Calculated properties

1. hexagonal aluminum nitride (P-6m2, hexagonal): r²SCAN+rVV10 cell volume per atom 11.8 Å3/atom [lab value: AlN (P63mc): volume = 10.43 Å³/atom (diffraction)]
2. monoclinic Ti2N2O (Cc, monoclinic): r2SCAN cell volume per atom 10.5 Å3/atom
3. tetragonal NiFe (P4mm, tetragonal), (001) plane strained biaxially by -1.5%: EAM (force field) cell volume per atom 10.4 Å3/atom [lab value: unstrained NiFe (P4/mmm): volume = 11.49 Å³/atom (diffraction)]
4. tetragonal Zr2Ag (I4/mmm, tetragonal), pressure: 6 GPa: PBEsol cell volume per atom 19.5 Å3/atom [lab value: Zr2Ag (I4/mmm) at ambient pressure: volume = 21.08 Å³/atom (diffraction)]
5. MnRuAs (P-62m), -3% biaxial strain in the (0001) plane: MACE-MPA-0 (machine-learned potential) cell volume per atom 14.5 Å3/atom [lab value: unstrained MnRuAs (P-62m): volume = 14.76 Å³/atom (diffraction)]
6. WSSe (P-6m2): PBE+D3(BJ) cell volume per atom 18.6 Å3/atom
7. zinc blende cadmium sulfide: r2SCAN cell volume per atom 25.5 Å3/atom [lab value: volume = 24.81 Å³/atom (diffraction)]
8. CrMoN2 (P3m1), P3m1 order with 12% unlike pairs: MACE-MPA-0 (machine-learned potential) cell volume per atom 9.3 Å3/atom
9. hexagonal tin carbide (P6_3mc, hexagonal): r2SCAN cell volume per atom 16.1 Å3/atom
10. monoclinic H4MgZnO4 (C2/m, monoclinic), +1.5% axial strain in the [010] direction: PET-OMat-S+D3(BJ) (machine-learned potential) cell volume per atom 8.1 Å3/atom
11. tetragonal Fe2Pt3Ni3 (P4mm, tetragonal), +2% axial strain in the [001] direction: PBEsol (remark: doubtful) cell volume per atom 12.5 Å3/atom
12. triclinic La3Y3TaNbSe14 (P1, triclinic): PBEsol cell volume per atom 25.4 Å3/atom
13. hexagonal TaNbN2 (P-6, hexagonal): PBE cell volume per atom 11.5 Å3/atom
14. hexagonal LiAuSe (P6_3/mmc, hexagonal): r²SCAN+SOC cell volume per atom 20.2 Å3/atom
15. monoclinic W4S3Se5 (Cm, monoclinic), -1.5% axial strain in the [010] direction: PET-OMat-S+D3(BJ) (machine-learned potential) cell volume per atom 18.9 Å3/atom
16. tetragonal CoRuAl2 (P4/mmm, tetragonal), +3% axial strain in the [001] direction: PBE cell volume per atom 12.8 Å3/atom